First-principles data

| crystal | symmetry | system | method | remark | result | experiment |
|---|---|---|---|---|---|---|
| Ag$_{2}$Bi$_{2}$O$_{2}$SSe | P4mm | substitutional P on the S site (PS), 1 out of 4 | r²SCAN+D3(BJ) | - | substitution energy 2.01 eV | - |
| CdZnSSe | P3m1 | substitutional Cl on the S site (ClS) (next to 4 Cd), doped with 6.25% chlorine | HSE | - | computed largest gap near E$_{F}$ 1.492 eV; computed energy gap between occupied and unoccupied states 0.000 eV | Cd0.5Zn0.5S0.5Se0.5 (wurtzite, P63mc): band gap = 2.43 eV (film, 300 K, optical transmission) |
| ScSb3Se6 | P1 | neutral Sc-on-Sb antisite (site 3 of 3), 30-atom cell, from the pure elements | SCAN+rVV10 | doubtful: it includes the strain energy of another functional's geometry | energy of formation -4.08 eV | - |
| Sn$_{2}$Ge$_{5}$Si$_{9}$ | P1 | substitutional Mg on the Sn site (MgSn) (next to 2 Ge and 2 Si), 1 out of 4 | WC | - | computed energy gap between occupied and unoccupied states 0.000 eV | - |
| SrYF$_{5}$ | C2/c | substitutional Cl on the F site (ClF) (2-fold site), 1 out of 20 | GGA-PBEsol | - | substitution energy 2.80 eV | - |
| Zr$_{3}$Ru$_{2}$Si$_{4}$ | C2/m | neutral vacant Si site (VSi) (9-fold site), 27-atom simulation cell, with respect to the elemental phases | r²SCAN | - | energy of formation 3.33 eV | - |
| In$_{3}$Ga$_{5}$Te$_{4}$Se$_{4}$ | Pm | neutral In-on-Ga antisite defect (InGa) (next to 1 Ga and 3 Se), 32-atom simulation cell, with respect to the elemental phases | HSE06+D3(BJ) | doubtful: it includes the strain energy of another functional's geometry | energy of formation -0.03 eV | - |
| YInSe$_{3}$ | P2$_{1}$/m | (010) surface plane, slab thickness = 4.1 Å | HSE | - | avg. NN distance r$_{NN}$ 2.665 Å; film thickness (nucleus to nucleus) 3.103 Å; minimum interatomic distance 2.562 Å | - |
| Y3LuSi4 | Cm | - | r²SCAN | - | mean density of states in a window of roughly ±0.4 eV centred on E$_{F}$ 0.475 states/eV per atom; Voigt–Reuss–Hill shear modulus 70.94 GPa; modulus of elasticity (Hill average) 170.4 GPa; ΔE$_{mix}$ vs. Cmcm YSi and Cmcm LuSi 7.188 meV/atom; VRH Poisson's ratio 0.201; longitudinal sound velocity v$_{l}$ (polycrystalline) 5.922 km s⁻¹ | - |
| WMoS$_{3}$Se | Pm | - | r²SCAN+rVV10 | - | hole effective mass (harmonic mean over directions) 0.741 m₀ | - |
| HfRhNi$_{4}$ | F$\bar{4}$3m | - | r²SCAN+SOC | - | mean density of states in a window of roughly ±0.4 eV centred on E$_{F}$ 1.250 states/eV per atom | - |
| PbCdSn$_{2}$S$_{4}$ | C2/m | - | PET-MAD-S 1.6 (machine-learned potential) | - | volume 24.4 Å^3/atom | - |
| SrLaIr | P21/m | Au substituting for Ir, 1 in 8 | r²SCAN+SOC | - | mean density of states in a window of roughly ±0.4 eV centred on E$_{F}$ 0.608 states/eV per atom | - |
| Sc$_{3}$BiS$_{6}$ | P2$_{1}$/m | - | PET-MAD-S 1.6 (machine-learned potential) | - | bulk modulus B 69 GPa | - |
| CeIrGe$_{3}$ | I4mm | (100) surface plane, slab thickness = 8.7 Å | GGA-PBEsol | - | surface energy γ 1.15 J/m² | - |
| WO$_{3}$ | P4/nmm | substitutional Rh on the W site (RhW), 1 out of 8 | r²SCAN | - | a 5.301 Å; cell parameter along the c axis 3.952 Å; mean distance between the dopant and its 5 nearest neighbours 1.872 Å; volume change per atom -0.422 % | - |
| ilmenite-type ZnTiO3 | R-3 | Ru substituting for Zn, 1 in 8 | r²SCAN | - | computed energy gap between occupied and unoccupied states 1.155 eV | - |
| Ti2CAs | R-3m | (11-20) surface, 6.3 Å film | r²SCAN | - | mean density of states in a window of roughly ±0.2 eV centred on E$_{F}$ 0.487 states/eV per atom | - |
| Heusler Rh$_{2}$CuSn | - | substitutional Ru on the Rh site (RuRh), 1 out of 16 | r²SCAN | - | substitution energy 1.03 eV | - |
| SrZn$_{2}$F$_{6}$ | C2/m | neutral interstitial Cu atom (Cu$_{i}$), 36-atom simulation cell, with respect to the elemental phases | HSE | doubtful: it includes the strain energy of another functional's geometry | energy of formation 4.03 eV | - |
| KSnH | Ama2 | (100) surface plane, slab thickness = 9.3 Å | sX-LDA | - | ionization potential (IP) 3.29 eV | - |
| Zn$_{4}$S$_{3}$Te | R3m | neutral vacant Zn site (VZn) (site 4 of 4), 32-atom simulation cell | LDA | doubtful | total spin moment m$_{s}$ of the cell 0.000 μB | - |
| SrCa$_{3}$Mg | Pm$\bar{3}$m | - | r²SCAN | - | mean density of states in a window of roughly ±0.4 eV centred on E$_{F}$ 1.001 states/eV per atom | - |
| Rh$_{2}$Cu$_{3}$Ni$_{3}$Pd$_{4}$ | I4/mmm | - | BEEF-vdW | - | mean density of states in a window of roughly ±0.4 eV centred on E$_{F}$ 1.105 states/eV per atom; spin polarisation near the Fermi level -25.19 %; max. atomic spin moment m$_{s}$ 0.726 μB | - |
| Pt$_{5}$Zn$_{3}$ | Cmmm | neutral vacant Zn site (VZn) (next to 10 Pt and 2 Zn), 32-atom simulation cell, Pt-rich chemical potentials | GGA-PBEsol | - | energy of formation 1.20 eV | - |
| V3Mo2Ru | P4/mmm | (110) surface, 8.5 Å film | MS0 | doubtful: it includes the strain energy of another functional's geometry | surface energy γ 3.02 J/m² | - |
| Ca$_{2}$Pd$_{2}$Si | Fdd2 | neutral Si-on-Pd antisite defect (SiPd), 30-atom simulation cell, with respect to the elemental phases | HSE | doubtful: it includes the strain energy of another functional's geometry | energy of formation 1.42 eV | - |
| LaTa$_{2}$Ru$_{3}$ | P4/mmm | - | r²SCAN | - | a 3.154 Å; cell parameter along the c axis 10.81 Å | - |
| Cs$_{2}$MgCrH$_{6}$ | P$\bar{3}$m1 | - | HSE | - | a 6.372 Å; cell parameter along the c axis 5.028 Å; D$_{calc}$ 3.270 g/cm^3; avg. NN distance r$_{NN}$ 2.094 Å; Cs–neighbour distance averaged over the 18 closest atoms 3.497 Å | - |
| YScIrZn | F-43m | (110) surface, 7.1 Å film | HSE | - | workfunction 3.52 eV | - |
| W2Mo8Cr | C2/m | - | MACE-MPA-0 (machine-learned potential) | - | bulk modulus B 314 GPa | - |
| HgZnTe2 | I-42d | Bi substituting for Te, 1 in 16 | HSE | - | computed largest gap near E$_{F}$ 0.531 eV; computed energy gap between occupied and unoccupied states 0.000 eV | - |